When ordered Mg₀.₂₅Zn₀.₇₅S (P4̄3m) is calculated with DFT-HSE06, the ρ_calc is 3.509 g cm⁻³, the mean nearest-neighbor separation is 2.367 angstrom, the a-axis lattice constant is 5.485 angstrom and the S-site bond length averaged over the 4 nearest neighbours is 2.376 angstrom.
We ran r2SCAN+D3(BJ) on TiSnTaS₆ (P3m1) and found that its a-axis lattice constant is 3.481 angstrom, its lattice parameter c is 17.56 angstrom, its ρ_calc is 4.865 g cm⁻³, its mean nearest-neighbor separation is 2.481 angstrom, its d_min(Ti–first shell) is 2.434 angstrom and its distance from Ti to its farthest first-shell neighbor is 2.438 angstrom.
We ran rVV10 on C₁₀H₈Cl₂CuI₂N₂ (P1̄) ([100] axis strained uniaxially by +0.5%) (remark: doubtful) and found that its electron effective mass is 3.29 m₀.
When TaPd₂ (Immm) is calculated with DFT-HSE06, the formation energy from the elements is -0.58 eV atom⁻¹.
We ran DFT-PBEsol on Hg₃SeTe₂ (C2) and found that its Debye temperature ΘD from the average sound velocity is 138.1 K.
When ordered SnSe₀.₂₅S₀.₇₅ (Pm) ((010) biaxial strain, ε = -2.4%) is calculated with DFT-r2SCAN, the calculated band-gap energy is 0.63 eV. As measured, SnSe0.25S0.75 (alloy, orthorhombic, Pnma) has a smallest direct gap of 1.2 eV (film, UV-Vis transmission).
When Y₂MnNi₄P₃ (P4̄m2) is calculated with DFT-r2SCAN, the magnetic moment is 0.39 μ_B/atom.
We ran DFT-HSE06 on Mo₄AlSn (I422) and found that its volume is 16.7 A^3/atom.
We ran MACE-MPA-0 (machine-learned potential) on PbCd2S3 (P3m1) and found that its formation energy from the elements is -0.53 eV atom⁻¹.
We ran DFT-PBEsol on cobalt disilicide (C2/m) and found that its volume is 12.4 A^3/atom. Experimentally, CoSi2 (Fm-3m) has a volume of 12.87 Å³/atom (diffraction).
When AuAlS₂ (I4̄2d) is calculated with DFT-HSE06, the calculated minimum direct energy gap is 1.934 eV.
We ran SevenNet-l3i5 (machine-learned potential) on Ga₂S₂Te (Immm) (remark: without LO-TO splitting) and found that its highest phonon wavenumber at q = 0 (without LO–TO splitting) is 290 cm^-1.
We ran SevenNet-0 (machine-learned potential) on CaRuNi3O8 (R-3m) (remark: without LO-TO splitting) and found that its highest phonon wavenumber at q = 0 (without LO–TO splitting) is 528 cm^-1.
When ε-Cu3Sn (Pmmn) is calculated with DFT-r2SCAN, the ρ_calc is 9.153 g cm⁻³, the mean nearest-neighbor separation is 2.609 angstrom, the a-axis lattice constant is 4.280 angstrom, the b-axis length is 5.477 angstrom, the lattice parameter c is 4.788 angstrom and the Sn-site bond length averaged over the 12 nearest neighbours is 2.733 angstrom. Measurements on it find a density of 8.9 g/cm³ (orthorhombic Cu3Ti type) and a = 4.32, b = 5.49, c = 4.74 Å (diffraction, on the paper's own axes).
When Cs₂InBiI₆ (Fm3̄m) ((111) biaxial strain, ε = +3%) is calculated with DFT-PBEsol, the calculated minimum direct energy gap is 0.223 eV.
When molybdenum dioxide (Pa3̄) (in the RuO₂ lattice) is calculated with DFT-PBEsol (remark: doubtful), the longitudinal acoustic velocity (polycrystalline average) is 7.925 km s⁻¹, the transverse elastic wave velocity in the polycrystal is 3.430 km s⁻¹ and the Debye temperature ΘD from the average sound velocity is 548.2 K.